Simulation summary

Crystal & Symmetry & Case & Theory & Remark & Result & expt. \\
\hline
rhombohedral Al3B2P3As2 & No. 160 & biaxial ε∥ = +0.75%, (0001) plane & HSEsol & - & volume 17.6 Å³/atom & - \\
tetragonal VIr2Zn & No. 123 & biaxial ε∥ = +1%, (001) plane & r²SCAN & - & lowest optical phonon at the zone centre (negative if imaginary) 84.85 cm⁻¹ & - \\
Ti4S5Se3 & Pm & - & r²SCAN+rVV10 & - & density of states within about 0.4 eV of the Fermi level 0.232 states/eV per atom & - \\
monoclinic PbCd3TeSSe2 & No. 8 & - & HLE17 & - & hole mass (harmonic mean over directions) 1.008 m_e & - \\
hexagonal Ti4GeC2S & No. 187 & - & rMS-RPBEl & - & volume 13.0 Å³/atom & - \\
orthorhombic Ta5Zr & No. 65 & constrained to the Ta5Nb lattice & rMS-RPBEl & - & density of states within about 0.2 eV of the Fermi level 1.456 states/eV per atom & - \\
rhombohedral ordered CdS0.6Se0.4 & No. 160 & - & GGA-PBEsol & - & volume 26.0 Å³/atom & - \\
tetragonal Ti3Mo5 & No. 115 & - & PET-OMAD-S (machine-learned potential) & - & bulk modulus 193 GPa & - \\
cubic Nb6AlBi & No. 200 & constrained to the Nb6InBi lattice & GGA-PBEsol & - & mean distance to the nearest neighbour 2.643 Å; mean distance from the Al site to its 12 nearest neighbours 2.933 Å & - \\
tetragonal BeO & No. 136 & uniaxial strain ∥ [100]: +3% & r²SCAN+D3(BJ) & - & volume 7.1 Å³/atom & unstrained BeO (P42/mnm): volume = 6.97 Å³/atom (diffraction) \\
RuGe2 & C2/m & - & GGA-PBEsol & - & elastic Debye temperature 445.7 K & - \\
SrAgIn & Imm2 & -0.75% biaxial strain in the (001) plane & r²SCAN & - & lattice constant a 4.938 Å; lattice constant b 7.936 Å; lattice constant c 8.372 Å; density 6.282 g/cm³; mean distance to the nearest neighbour 3.038 Å; shortest distance from Ag to its first shell of neighbours 2.859 Å & SrAgIn (Imm2): a = 4.959, b = 7.947, c = 8.519 Å (X-ray diffraction, on the paper's own axes) \\
Pt2PdSi & Fmmm & on the lattice of Pt2PdAl & LAK & - & theoretical band gap 0.00 eV & - \\
monoclinic Bi3SbTe6 & No. 8 & - & HISS & doubtful: it includes the strain energy of another functional's geometry & energy of mixing from Bi2Te3 and Sb2Te3 in the R3m structure 0.273 meV/atom & - \\
tetragonal HfTiN2O & No. 107 & biaxial ε∥ = +0.8%, (110) plane & BLYP+U & - & lowest optical phonon at the zone centre (negative if imaginary) 171.0 cm⁻¹; mean electronic relative permittivity 6.481; long-wavelength refractive index (mean over directions) 2.546 & - \\
Nb2Cr3Mo & R-3m & - & HSE06 & - & formation energy 0.57 eV/atom & - \\
monoclinic BaSr4N2O2 & No. 12 & - & GGA-PBEsol & - & formation energy -1.38 eV/atom & - \\
tetragonal ZrAgGa2 & No. 123 & 4.5 GPa & PET-OMAD-S (machine-learned potential) & without LO-TO splitting & highest zone-center phonon 232 cm-1 & - \\
MoPd & Pmma & - & OFR2 & - & volume 14.8 Å³/atom & - \\
trigonal MgTlBiCl6 & No. 149 & - & r²SCAN & doubtful & electron effective mass 0.93 m_e & - \\
rhombohedral NaBa2AgBr6 & No. 146 & 0.5 GPa & GGA-PBEsol & - & lowest optical phonon at the zone centre (negative if imaginary) 41.75 cm⁻¹; mean electronic relative permittivity 3.564; long-wavelength refractive index (mean over directions) 1.888; birefringence (extraordinary less ordinary index) -0.030 & - \\
cubic NbCo2Zn & No. 225 & biaxial ε∥ = -1.2%, (001) plane & r²SCAN & - & volume 12.6 Å³/atom & - \\
orthorhombic Ca2GeO4 & No. 40 & - & vdW-DF-cx & - & formation energy -2.78 eV/atom & - \\
rhombohedral BiGaO3 & No. 148 & - & HSE06+D3(BJ) & - & elastic Debye temperature 296.0 K & - \\
tetragonal MgZnCuInS4 & No. 82 & +2.25% shear deformation between [001] and [110] & r²SCAN & without LO-TO splitting & highest zone-center phonon 353 cm-1 & - \\
monoclinic Rb2KInI2Br2 & No. 10 & - & HSE06 & - & theoretical band gap 3.73 eV & - \\
monoclinic SrAl2O4 & No. 11 & - & r²SCAN & - & volume 11.1 Å³/atom & SrAl2O4 (P21): volume = 13.71 Å³/atom (diffraction) \\
trigonal ordered GaTe0.75Se0.25 & No. 156 & - & rVV10 & doubtful: the gap is so narrow that the bands may be crossed or inverted & theoretical band gap 0.14 eV & - \\
Ti2TaMo3 & P4mm & - & EAM (force field) & - & lowest optical phonon at the zone centre (negative if imaginary) 94.64 cm⁻¹ & - \\
orthorhombic CdZnSSe & No. 25 & - & SG4 & doubtful & mean electronic relative permittivity 6.970; long-wavelength refractive index (mean over directions) 2.640 & - \\
monoclinic TlPS2Se2 & No. 5 & - & GGA-PBEsol & - & lowest optical phonon at the zone centre (negative if imaginary) 45.48 cm⁻¹ & - \\
orthorhombic ordered GaP0.4As0.6 & No. 44 & - & GGA-PBEsol & - & hole mass (harmonic mean over directions) 0.142 m_e; shear modulus (Hill average) 47.01 GPa; Young's modulus (Hill average) 116.7 GPa; Poisson's ratio (Hill average) 0.241; Vickers hardness (empirical estimate) 7.099 GPa & - \\